Formula & Symmetry & Case & Functional & Remark & Result & observed \\
\hline
LuNi4Cd & F-43m & - & r2SCAN & - & lattice constant a 6.911 Å; density 10.51 g/cm³; mean distance to the nearest neighbour 2.573 Å; mean distance from Lu to its 16 nearest neighbours 2.898 Å & - \\
(1 1 0) tetragonal Zr3In2Al surface & P4/mmm & 8.7 Å thick film & LDA & doubtful: it includes the strain energy of another functional's geometry & surface energy 1.62 J/m2 & - \\
orthorhombic NbMoSn2S8 & Pmm2 & neutral antisite molybdenum on the tin sublattice (Mo_Sn) (site 1 of 2), periodic cell with 24 atoms & rev-vdW-DF2 & - & density of states within about 0.4 eV of the Fermi level 0.524 states/eV per atom & - \\
cubic CaTiIrGa & F-43m & - & PBEsol & - & longitudinal speed of sound in a polycrystal 4.766 km/s; transverse speed of sound in a polycrystal 2.403 km/s; elastic Debye temperature 316.8 K & - \\
tetragonal LaMn2BSi2 & P4/mmm & substitutional aluminum impurity at the silicon site (Al_Si), 1/8 substitution & r2SCAN & doubtful & substitution energy 0.21 eV & - \\
rhombohedral SnZrO3 & R-3 & freestanding sheet, 1-layer & r2SCAN & - & ionization energy 5.85 eV & - \\
K4Ba4Hg4BiSb3 & P-43m & - & PBEsol & - & mean electron effective mass 0.18 m_e & - \\
Li2ZnGeSe4 & Pc & Ni substituting for Li (site 1 of 2), 1 in 8 & PBEsol & - & net spin moment of the cell 1 μB; largest spin moment on one atom 0.744 μB & - \\
(1 1 0) tetragonal MgRh5Zn4 surface & P4/mmm & 4.2 Å thick film & BLYP & - & calculated band gap 0.00 eV & - \\
tetragonal RhPt3Zn4 & P4/mmm & substitutional palladium impurity at the platinum site (Pd_Pt) (site 2 of 3), 8.33% Pd doping & r2SCAN & - & lattice constant a 4.275 Å; lattice constant c 6.057 Å; mean distance from the doped site to its 8 nearest neighbours 2.597 Å; change in volume per atom -0.131 % & - \\
Pt4Ni5 & - & slab cut parallel to the (100) plane, approx. thickness: 8 Å, orientation: {110} (parent cubic basis) & optPBE-vdW & - & density of states within about 0.2 eV of the Fermi level 1.640 states/eV per atom; spin polarisation near the Fermi level -55.61 %; largest spin moment on one atom 0.809 μB & - \\
vacancy-ordered double perovskite Rb2HfCl6 & Fm-3m & neutral hafnium self-interstitial (Hf_i), periodic cell with 36 atoms & r2SCAN & doubtful: the moment doesn't fit the electron count, so bands are partly filled on this k-mesh & net spin moment of the cell 2.5 μB; largest spin moment on one atom 1.031 μB & - \\
monoclinic Sc2V2As3PO16 & Cm & - & PET-OMat-S (machine-learned potential) & - & bulk modulus 84 GPa & - \\
orthorhombic La2HfO5 & Cmcm & neutral hydrogen interstitial (H_i), periodic cell with 48 atoms & MS1 & - & net spin moment of the cell 0.999 μB; largest spin moment on one atom 0.073 μB & - \\
(0 1 0) monoclinic YBiO4 surface & C2/c & 11.0 Å thick film & PBEsol & - & calculated smallest direct gap 1.070 eV & - \\
MgSiPAs & - & slab cut parallel to the (010) plane, approximately 8 Å in thickness, {110}-oriented with respect to the parent tetragonal axes & PBEsol & - & ionization energy 5.22 eV & - \\
tetragonal SrPd2GaSn & P4/nmm & - & PBEsol & - & lattice constant a 4.623 Å; lattice constant c 9.943 Å & - \\
monoclinic Ge2N2O & Cm & substitutional lithium impurity at the germanium site (Li_Ge), 1/12 substitution & r2SCAN & - & substitution energy 5.16 eV & - \\
rhombohedral K2NaSbCl6 & R3 & - & PBEsol & - & calculated widest gap near the Fermi level 3.277 eV; calculated gap between filled and empty levels 3.277 eV & - \\
trirutile-type MgBi2O6 & - & substitutional tantalum impurity at the bismuth site (Ta_Bi), 1/8 substitution & SCAN0 & - & calculated widest gap near the Fermi level 2.268 eV; calculated gap between filled and empty levels 2.268 eV & undoped MgBi2O6 (trirutile, P42/mnm): band gap 1.61 eV \\
RuRh4 & C2/m & - & PBEsol & - & volume 13.5 Å³/atom & - \\
(10-10) trigonal Cr2Mn surface & P-3m1 & 10.2 Å thick film & r2SCAN & - & mean distance to the nearest neighbour 2.299 Å; distance between the film's outermost nuclei 8.778 Å; shortest distance between two atoms 2.193 Å & - \\
tetragonal SmNi2Ge2 & I4/mmm & - & PBEsol & - & lattice constant a 4.054 Å; lattice constant c 9.897 Å & a = 4.098, c = 9.84 Å (single crystal, 295 K, single-crystal X-ray diffraction) \\
(1 1 0) tetragonal Ta3Pt4 surface & I4/mmm & 4.7 Å thick film & r2SCAN+SOC & - & work function 4.67 eV & - \\
orthorhombic TiMo5PtAl & Pmm2 & neutral platinum monovacancy (V_Pt), 32-atom supercell, elemental reference states & SevenNet-0 (machine-learned potential) & - & formation energy 3.24 eV & - \\
MAX-phase Ti2AlN & - & substitutional silicon impurity at the aluminum site (Si_Al), 1/8 substitution & PBEsol & - & density of states within about 0.4 eV of the Fermi level 0.433 states/eV per atom & - \\
orthorhombic TaIr & Pmma & substitutional hafnium impurity at the tantalum site (Hf_Ta) (site 1 of 2), 1/12 substitution & r2SCAN & - & lattice constant a 13.80 Å; lattice constant b 2.877 Å; lattice constant c 4.827 Å; mean distance from the doped site to its 12 nearest neighbours 2.854 Å; change in volume per atom 0.696 % & - \\
orthorhombic ZrTeS4 & Pmn21 & substitutional arsenic impurity at the sulfur site (As_S) (site 1 of 4), 1/16 substitution & PET-OMat-S+D3(BJ) (machine-learned potential) & - & substitution energy 2.06 eV & - \\
(1 0 0) monoclinic AgIBr2 surface & C2/m & 7.4 Å thick film & LDA & doubtful: it includes the strain energy of another functional's geometry & surface energy 0.15 J/m2 & - \\
(1 0 0) tetragonal Pb5SSe3Te surface & I4mm & 8.7 Å thick film & r2SCAN & - & surface energy 0.24 J/m2 & - \\
anti-ReO3-type Na3N & - & substitutional phosphorus impurity at the nitrogen site (P_N), 1/8 substitution & revTPSS & - & density of states within about 0.4 eV of the Fermi level 0.594 states/eV per atom & - \\
(0 0 1) monoclinic Cs2MoO2S2 surface & C2/c & 8.7 Å thick film & SG4 & doubtful: it includes the strain energy of another functional's geometry & surface energy 0.09 J/m2 & - \\